Computed values

When diamond-cubic Ge is calculated with Tersoff (force field), the atomic volume is 22.6 A^3/atom. Measurements on it find a volume of 22.63 Å³/atom (298 K, diffraction).
When ordered W₀.₇₅Mo₀.₂₅Se₁.₅Te₀.₅ (P3m1, #156) ((0001) plane strained biaxially by -0.75%) is calculated with LDA, the harmonic mean of the directional hole effective masses is 0.963 m0.
When rhombohedral GeSe is calculated with PBEsol, the single-crystal elastic constant C44 is 45.37 GPa, the polycrystalline Poisson's ratio ν (Hill average) is 0.215, the longitudinal sound speed in the polycrystalline material is 4.124 km s⁻¹, the isotropic aggregate VS is 2.485 km s⁻¹ and the Debye temperature (elastic) is 293.2 K.
When Cu₃PS₄ (Pm, #6) ((001) plane strained biaxially by -0.8%) is calculated with PBEsol (remark: doubtful), the ⟨σ∥⟩ (tension positive) is -1.441 GPa.
When MoAlB MAB phase (at a pressure of 15 GPa) is calculated with r2SCAN, the atomic volume is 10.9 A^3/atom. Experiment gives MoAlB (Cmcm) at ambient pressure a volume of 11.61 Å³/atom (diffraction).
We ran LDA on ordered W₀.₅Mo₀.₅Se₂ (P6̄m2, #187) and found that its calculated VBM–CBM gap is 0.73 eV. When W0.5Mo0.5Se2 (monolayer, P63/mmc) is measured, the optical gap is 1.57 eV (monolayer, 300 K, photoluminescence).
We ran LAK on MnNi₃ (Pm3̄m, #221) and found that its net magnetization is 1.38 Bohr magnetons per atom. Experiment gives it a saturation moment per atom of 1.02 μB (atomically ordered).
When Pb2ZrHfO6 (R3m) (+1.6% uniaxial strain along [0001], other dimensions held) is calculated with LDA, the harmonic mean of the directional hole effective masses is 0.792 m0, the E(ε) − E(0) is 2.353 meV/atom and the longitudinal stress in uniaxial tension (+) or compression (−) is 3.292 GPa.